First-principles data

- rhombohedral AlCu (11-20) surface (R-3m, rhombohedral), 5.5 Å film: WC (remark: doubtful: it includes the strain energy of another functional's geometry) surface energy σ 1.5 J/m²
- monoclinic VHf₅C₂N₄ (Cm, monoclinic), point defect Ti_Hf (site 3 of 5), 1 in 15: PBEsol a 10.49 angstrom, cell parameter along the b axis 3.175 angstrom, c lattice constant 8.906 angstrom, mean dopant-site bond length (CN = 6) 2.203 angstrom, ΔV_atom/V_atom -0.880 %
- Hf2CuAl3 (R-3m), Si substituting for Al, 1 in 12: LDA (remark: doubtful: it includes the strain energy of another functional's geometry) ΔE_sub -0.5 eV
- B2 FeCo, point defect Sn_Fe, 1 in 16: PBEsol ΔE_sub 0.3 eV
- monoclinic SnTiHf₂S₈ (P2/m, monoclinic), 2D form, 2 layers: HSE06 computed Eg^dir 1.489 eV
- 1T-HfS₂ (P-3m1, trigonal), 2D form, 4 layers: vdW-DF-cx energy of cleavage 0.4 J/m²
- orthorhombic ordered ZnTe₀.₇₅Se₀.₂₅ (Amm2, orthorhombic): PBEsol directional harmonic mean hole mass ⟨1/mh*⟩⁻¹ 0.179 m0, Hill shear modulus 24.69 GPa, Young's modulus (Voigt–Reuss–Hill average) 64.16 GPa, frequency of the highest optical mode at Γ in the computed cell 197.0 cm⁻¹, polycrystalline Poisson's ratio ν (Hill average) 0.299, aggregate compressional wave velocity VP 3.904 km s⁻¹
- tetragonal LaB₄C₂ (P4/mmm, tetragonal), neutral point defect B_C, 28-atom cell: LDA density of states N(E) averaged over approximately EF ± 0.4 eV 0.260 states/eV per atom
- TiS (P63/mmc): PBEsol density of states N(E) averaged over approximately EF ± 0.4 eV 0.559 states/eV per atom
- AuAgIn (F-43m): PET-OMat-S (machine-learned potential) bulk modulus 62 GPa
- BaGa3Au2 (P-3m1): r2SCAN cell volume per atom 22 A^3/atom
- rock-salt NaF: revPBE bulk modulus 38 GPa; vs measured: bulk modulus 45.7 GPa
- trigonal SnPb₂S₂Te (P3m1, trigonal), point defect Bi_S (next to 6 Pb), 1 in 8: RPBE (remark: doubtful: it includes the strain energy of another functional's geometry) ΔE_sub 1.9 eV
- SnBiSbTe4 (R3m), sheet, 1 layer: r2SCAN+rVV10 average electron effective mass 0.13 m0
- orthorhombic Nb₅Hf₃N₈ (Amm2, orthorhombic): SCAN density of states N(E) averaged over approximately EF ± 0.4 eV 0.288 states/eV per atom
- monoclinic NiPt (C2/m, monoclinic): SCAN computed bandgap 0.0 eV; vs measured: Pt0.5Ni0.5 (alloy, disordered fcc, Fm-3m): band gap 0 eV (a metal, no gap)
- rhombohedral NbHfCN (R3m, rhombohedral), under +1.5% of biaxial strain in the (0001) plane: PBE density of states N(E) averaged over approximately EF ± 0.4 eV 0.327 states/eV per atom
- InCl (Cmcm): PBEsol cell volume per atom 27 A^3/atom; vs measured: InCl (P213): volume 29.56 Å³/atom (diffraction)
- AlN (F-43m), (110) surface, 9.3 Å film: r2SCAN surface energy σ 2.5 J/m²
- monoclinic CuAuCs₂O₂ (010) surface (C2/m, monoclinic), 8.7 Å film: r2SCANh computed Eg^dir 1.720 eV
- monoclinic ScGaO₃ (100) surface (C2/m, monoclinic), 12.7 Å film: LDA electron affinity 3.5 eV
- rhombohedral Hf₃La₄O₁₂ (R-3, rhombohedral): r2SCAN (remark: doubtful: it includes the strain energy of another functional's geometry) E_f -3.9 eV per atom
- willemite-II Si₃N₄ (I-43d, cubic), neutral point defect Si_N, 28-atom cell, Si-rich: PBEsol E_f 5.7 eV
- rhombohedral Ni₂CoFe₄ (0001) surface (R-3m, rhombohedral), 17.2 Å film: PBE surface energy σ 2.1 J/m²